DFT results

VTa15Cr16O88 (R3m, No. 160) | r²SCAN+rVV10 | average volume per atom 13.9 Å³/atom
CaHg8Zn7O16 (C2/m) | r²SCANh | average volume per atom 13.8 Å³/atom
MgBaO2 (P3121, No. 152) | DFT-HSE06 | average volume per atom 16.9 Å³/atom
ZnTiNb2O8 (Cm) | DFT-r2SCAN | average volume per atom 11.2 Å³/atom
PtBa (P63/mmc, No. 194) | r²SCAN+rVV10 | average volume per atom 29.9 Å³/atom [experiment: volume 30.01 Å³/atom (293 K, diffraction)]
Sn3NiZr5 (P63/mcm, No. 193) | DFT-r2SCAN | average volume per atom 21.0 Å³/atom
Mg2Ag5Ga3 (C2/c) | DFT-r2SCAN | average volume per atom 17.6 Å³/atom
HgCdTeSe (R3m) | r²SCAN+rVV10 | average volume per atom 31.6 Å³/atom
Mg2SeS (P-4m2, No. 115) | r²SCAN+rVV10 | average volume per atom 24.1 Å³/atom
AlCu2Ni3 (P-3m1, No. 164) | DFT-r2SCAN | average volume per atom 11.1 Å³/atom
GaLaSe2 (Cmcm, No. 63) | DFT-r2SCAN | average volume per atom 27.6 Å³/atom
Cs3TaO8 (I-42m, No. 121) | r²SCAN+rVV10 | average volume per atom 18.4 Å³/atom
Cu3SbSe4 (P-43m, No. 215) | DFT-r2SCAN | average volume per atom 22.6 Å³/atom [experiment: Cu3SbSe4 (I-42m): volume 22.59 Å³/atom (diffraction)]
CaTiO3 (R-3) | r²SCAN+rVV10 | average volume per atom 12.0 Å³/atom [experiment: CaTiO3 (Pnma): volume 11.18 Å³/atom (diffraction)]
BiPd5As (R-3, No. 148), spin-restricted | DFT-r2SCAN | average volume per atom 17.4 Å³/atom
La2Si3O9 (P63/m, No. 176) | DFT-r2SCAN | average volume per atom 14.4 Å³/atom